Computed values

HISS run on Ga4AlN2P3 in R3m finished: mean atomic volume = 16 A^3/atom
vdW-DF-cx run on TiPd2O6 in P-31m finished: mean atomic volume = 10 A^3/atom
optB88-vdW run on CsHg4P2As in P4/mmm finished: mean atomic volume = 27 A^3/atom
r2SCAN+rVV10 run on AgSnSb in F-43m, +1.5% uniaxial strain along [001] finished: mean atomic volume = 26 A^3/atom
PET-MAD-S 1.6 (machine-learned potential) run on In5Sb3Se3 in Pmm2 finished: mean atomic volume = 34 A^3/atom
r2SCAN run on B2NP in P-4m2, at 2 GPa finished: mean atomic volume = 9 A^3/atom
PBEsol run on Ba2ZrPbO6 in Fm-3m, +1% uniaxial strain along [111] finished: mean atomic volume = 15 A^3/atom
TM run on D022 VAl3 in I4/mmm, -0.8% uniaxial strain along [100] finished: mean atomic volume = 14 A^3/atom
HSE06 run on YInS2 in P6_3/mmc finished: mean atomic volume = 26 A^3/atom
MACE-MPA-0 (machine-learned potential) run on Ca2MgPAs in Cmc2_1 finished: mean atomic volume = 24 A^3/atom
HSE06 run on MgCd4S5 in I-4 finished: mean atomic volume = 25 A^3/atom
r2SCAN+SOC run on weberite-type La3TaO7 in Cmcm, -3% uniaxial strain along [010] finished: mean atomic volume = 15 A^3/atom
LDA run on alpha-AgAlO2 finished: mean atomic volume = 11 A^3/atom [lab value: AgAlO2 (P63/mmc): volume 11.09 Å³/atom (diffraction)]
PBEsol run on V6RhSi in Pm-3 finished: mean atomic volume = 13 A^3/atom
vdW-DF-cx run on FrKI2 in R-3m finished: mean atomic volume = 51 A^3/atom
r2SCAN run on MnAl2 in P4/mmm finished: mean atomic volume = 16 A^3/atom
PBEsol run on MgCN2 in P6_3/mmc, -2.4% uniaxial strain along [1-100] finished: mean atomic volume = 11 A^3/atom
optB86b-vdW run on YTiPtPd in F-43m finished: mean atomic volume = 18 A^3/atom
TPSS run on MgPt2In in I4/mmm finished: mean atomic volume = 17 A^3/atom
r2SCAN run on δ-TaNO finished: mean atomic volume = 13 A^3/atom [lab value: TaNO (P21/c): volume 10.76 Å³/atom (diffraction)]
r2SCAN run on Fr6H2BrCl3 in Cm, -3% biaxial strain in the (100) plane finished: mean atomic volume = 42 A^3/atom
PET-MAD-S 1.6 (machine-learned potential) run on LaZr2Ir2 in I4/mmm, at 2 GPa finished: mean atomic volume = 22 A^3/atom
r2SCAN+rVV10 run on La2Cu in I4/mcm finished: mean atomic volume = 28 A^3/atom
PET-MAD-S 1.6 (machine-learned potential) run on Hf2ZrSeS5 in Cm finished: mean atomic volume = 23 A^3/atom